Simulation summary

Task: estimate the PBE result for InNi3Co2Er (space group Pnma, no. 62).
Answer: enthalpy of formation -0.26 eV atom⁻¹

Task: estimate the PBE result for Hf10MnSn7 (space group P-31m).
Answer: magnetization M 0.00 Bohr magnetons per atom

Task: estimate the PET-OMAD-S (machine-learned potential) result for fluorite-type Sn2Pt.
Answer: average volume per atom 22.4 Å^3/atom
Experimentally, it has a volume of 22.19 Å³/atom (diffraction).

Q: What does PBEsol give for α-PbO2-type tin dioxide (remark: doubtful)?
A: The εs is 12.8.
Experiment gives SnO2 (P42/mnm) a static permittivity of 9 (ceramic).

Q: What does r²SCAN give for HgZnSeTe (space group R3m) (-1% biaxial strain in the (10-10) plane)?
A: The energy relative to the unstrained structure is 1.593 meV/atom and the half-trace of the in-plane stress tensor (compression negative) is -0.838 GPa.

Task: estimate the revPBE+D3(BJ) result for Sn2SrAs2 (space group R-3m, no. 166) (+0.8% (0001) biaxial strain).
Answer: average volume per atom 27.0 Å^3/atom
When unstrained Sn2SrAs2 (R-3m) is measured, the volume is 27.27 Å³/atom (diffraction).

Q: What does PBE give for ordered GeZr0.5Ti0.5O3 (space group I4mm, no. 107) (pressurized to 5 GPa)?
A: The computed bandgap is 1.51 eV.

Q: What does PBE give for indium oxide (In2O3) (space group P6/mmm, no. 191)?
A: The average volume per atom is 16.9 Å^3/atom.
Experiment gives In2O3 (R-3c) a volume of 12.61 Å³/atom (diffraction).

Task: estimate the PBE result for 2H-aluminum nitride (ε_[0001] = +2%, uniaxial).
Answer: unit-cell parameter a 3.117 angstrom, unit cell dimension c 5.117 angstrom, ρ_calc 3.161 g/cc, average nearest-neighbor distance ⟨dNN⟩ 1.906 angstrom, shortest Al–neighbor distance in the first coordination shell 1.906 angstrom and distance from Al to its farthest first-shell neighbor 1.932 angstrom
When unstrained AlN (wurtzite, P63mc) is measured, a = 3.112 Å and the density is 3.26 g/cm³ (300 K).

Task: estimate the r²SCAN result for SnCu4P4 (space group P-43m, no. 215).
Answer: average volume per atom 18.1 Å^3/atom

Q: What does GW (G₀W₀@PBE) give for ordered In0.5Al0.5N (space group P3m1, no. 156)?
A: The computed smallest direct gap is 1.712 eV.
In the lab, In0.5Al0.5N (alloy, wurtzite, P63mc) shows an optical gap of 2.56 eV (film, sputtered on sapphire, degenerate n-type 10^20-10^21 cm-3, Burstein-Moss shifted).

Task: estimate the PBEsol result for cubic barium titanate (space group Pm-3m, no. 221).
Answer: enthalpy of formation -3.21 eV atom⁻¹
Experiment gives BaTiO3 (P4mm) a formation enthalpy of -1659.8 kJ/mol (298 K).

Task: estimate the mBJ result for orthorhombic magnesium silicon nitride (space group Pna2_1, no. 33) (+0.8% (001) biaxial strain).
Answer: computed smallest direct gap 5.599 eV
In experiments on MgSiN2 (Pna21), the smallest direct gap is 6.35 eV (film, optical transmittance).

Q: What does GLLB-SC give for α-quartz-type aluminum phosphate?
A: The me* is 0.55 m0.

Q: What does PBEsol give for MoW2O9 (space group Cmmm, no. 65) (ε_[001] = +1.5%, uniaxial)?
A: The unit-cell parameter a is 7.400 angstrom, the b-axis length is 12.78 angstrom, the unit cell dimension c is 3.860 angstrom, the ρ_calc is 5.527 g/cc, the average nearest-neighbor distance ⟨dNN⟩ is 1.907 angstrom and the shortest O–neighbor distance in the first coordination shell is 1.895 angstrom.

Task: estimate the r²SCAN result for ordered GaP0.2As0.8 (space group R3m, no. 160) (+0.5% (0001) biaxial strain).
Answer: εzz (z normal to the (0001) plane) -0.230 %

Q: What does PET-OMat-S (machine-learned potential) give for HgMgSe2 (space group P3m1)?
A: The frequency of the lowest Γ-point optical mode (negative values denote imaginary frequencies) is 36.61 cm^-1.

Task: estimate the PBEsol result for LiMg14BiO16 (space group P4/mmm) (-1% biaxial strain in the (001) plane).
Answer: unit-cell parameter a 8.497 angstrom, unit cell dimension c 4.345 angstrom, ρ_calc 4.299 g/cc, average nearest-neighbor distance ⟨dNN⟩ 2.038 angstrom, shortest Li–neighbor distance in the first coordination shell 2.170 angstrom and distance from Li to its farthest first-shell neighbor 2.172 angstrom

Task: estimate the r²SCAN result for Pt2CoFe2 (space group I4mm, no. 107).
Answer: average DOS within approximately ±0.2 eV of the Fermi level 0.495 states/eV per atom, spin polarisation near the Fermi level -54.96 % and largest local magnetic moment (spin contribution) 3.345 Bohr magnetons

Task: estimate the CHGNet 0.3.0 (machine-learned potential) result for γ-dicalcium silicate (-1.5% (001) biaxial strain).
Answer: average volume per atom 13.9 Å^3/atom
Experiment gives unstrained Ca2SiO4 (Pnma) a volume of 13.72 Å³/atom (diffraction).

Q: What does PBEsol give for Ni3PtCo3Fe (space group P-4m2, no. 115) (ε_[001] = +1.6%, uniaxial)?
A: The strain averaged over the two transverse directions is -0.601 %.

Q: What does PBE+U give for FeCo3Ge2O8 (space group C2/m)?
A: The enthalpy of formation is -1.70 eV atom⁻¹.

Q: What does PBEsol give for ordered NiGe0.5Si0.5 (space group Pmc2_1, no. 26)?
A: The enthalpy of formation is -0.46 eV atom⁻¹.

Q: What does PBE+D3(BJ) give for β-BiI (space group C2/m) (started as C2/m (form 1))?
A: The enthalpy of formation is -0.50 eV atom⁻¹.
As measured, BiI (C2/m) has a formation enthalpy of -13.33 kcal/mol (298 K).